DFT results

r²SCAN run on Ta3Ni2 (I4/mmm), (001)-oriented surface, ISPIN = 1 finished: surface energy = 2.52 J/m²
LDA run on SrCa5O6 (C2/m) finished: density = 3.91 g/cm³, energy above competing phases = 19 meV/atom
r²SCAN run on Mg3Ta2O8 (R-3m) finished: shear modulus = 62 GPa, Young's modulus = 160 GPa
r²SCAN run on LaMoO3 (Pnma) finished: energy of formation = -2.81 eV per atom
r²SCAN run on Hf3C2N (P-3m1), gallium interstitial (Ga_{i}) finished: change of the cell's net moment with one Ga atom added = 0.00 μB
G0W0 with spin-orbit coupling run on AgCd2ScSe2S2 (Cm) finished: calculated band gap = 2.31 eV
r²SCAN run on YPt3P (P4mm), (111)-oriented surface (remark: on the Pt side of (111), S next to Y, H to Pt) finished: barrier to splitting adsorbed H2S in r2SCAN = 0.01 eV, transition-state energy for splitting H2S in r2SCAN = -0.752 eV
r2SCAN+rVV10 run on alpha-K2ZnBr4, (100)-oriented surface finished: surface energy = 0.25 J/m²
r2SCAN+rVV10 run on In24RhAs7Se24 (P1), ISPIN = 1 finished: volume = 28.3 Å³ per atom
HSE06 run on SnWO4 (Pnna) finished: calculated least direct gap = 2.41 eV, density = 7.31 g/cm³, energy above competing phases = 11 meV/atom [experiment: SnWO4 (β, P213): optical gap 2.91 eV (powder, microcubes)]
r²SCAN run on hexagonal Li2O2 (P63/mmc) finished: density = 2.39 g/cm³, energy above competing phases = -34 meV/atom, cohesive energy = 3.74 eV/atom [experiment: density 2.3 g/cm³]
the study of a defect (r2SCAN+rVV10, against HSE06's band edges) run on Hg3CdTe4 (P-43m), interstitial Cd finished: defect's formation energy in mid-gap, under the growth that favours it = 0.61 eV, interstitial's formation energy in mid-gap, from its element = -0.10 eV
r²SCAN run on Sc3GeN2 (P63/mmc), silver interstitial (Ag_{i}) finished: binding energy of one added Ag atom = -1.78 eV, volume that one added Ag atom takes up = 16.2 Å³, change of the cell's net moment with one Ag atom added = 0.00 μB
r²SCAN run on Ba4O3 (R-3m), (0001)-oriented surface finished: work function = 3.45 eV
r2SCAN+rVV10 run on Cu3InTe4 (I-42m) finished: density = 6.28 g/cm³, energy above competing phases = 9 meV/atom, cohesive energy = 3.32 eV/atom, states at Fermi level = 0.59 per eV per atom
r²SCAN run on AgMgInSe3 (Cm), (010)-oriented surface finished: semilocal electron affinity = 4.79 eV, semilocal ionisation energy = 5.46 eV
r²SCAN run on ordered Ge0.75Si0.25O2 (P3221), (20-21)-oriented surface finished: surface energy = 1.18 J/m²
r2SCAN+rVV10 run on FeNbTe3 (P21/m) finished: volume = 26.8 Å³ per atom
derived from HSE06, and from the study of doping limits (r2SCAN, against HSE06's band edges) run on ordered Ga0.75Al0.25N (Pm) finished: span between the two doping limits = 4.28 eV
r²SCAN run on ScNbC2 (R-3m) finished: mean linear thermal expansion at 300 K in the full quasi-harmonic approximation by r2SCAN = 7.3 10⁻⁶/K, share of the positive part of the expansion at 300 K that modes with a negative Grüneisen parameter cancel, by r2SCAN = 0.00 %
PBEsol run on Zr15N16 (P-1) finished: bulk modulus = 253 GPa
G0W0@r2SCAN (with r2SCAN's spin-orbit coupling added) run on ScSb3Te6 (P21/m) finished: calculated least direct gap by G0W0 with spin-orbit coupling = 0.65 eV, calculated excess of the least direct gap over the band gap by G0W0 with spin-orbit coupling = 0.14 eV
PBEsol run on zircon-type TbVO4 finished: energy to lift an f electron into the empty bands, in the Hubbard-I limit = 3.7 eV
r2SCAN+rVV10 run on NbS2 (P63/mmc) finished: density = 4.49 g/cm³, energy above competing phases = 18 meV/atom, cohesive energy = 5.52 eV/atom, states at Fermi level = 0.48 per eV per atom [experiment: NbS2 (phase not stated): density 4.6 g/cm³, cohesive energy 5.68 eV per atom]
r²SCAN run on Pr2Sn3Bi (Cmmm), (130)-oriented surface finished: surface energy = 0.73 J/m²
r²SCAN run on Tb2Pd5Ge2 (C2/m), (11-2)-oriented surface finished: work function = 3.98 eV
r2SCAN+rVV10 run on La2IrGa (Amm2) finished: net moment = 0.00 μB per atom
r2SCAN+rVV10 run on ZrMoAl6 (P4/mmm) finished: shear modulus = 100 GPa, Young's modulus = 239 GPa
r²SCAN run on Rb2PtC2 (P-3m1) finished: volume = 26.3 Å³ per atom [experiment: volume 26.08 Å³/atom (diffraction)]
r²SCAN run on LiAuGa (P-6m2) finished: density = 9.31 g/cm³, energy above competing phases = 56 meV/atom, cohesive energy = 3.05 eV/atom, states at Fermi level = 0.38 per eV per atom
r2SCAN+rVV10 run on GaPb2Sb (I-42d), (100) surface (remark: perhaps lowered by a distortion) finished: surface energy = 0.48 J/m²
r²SCAN run on CaScIn6 (P4/mmm) finished: volume = 24.1 Å³ per atom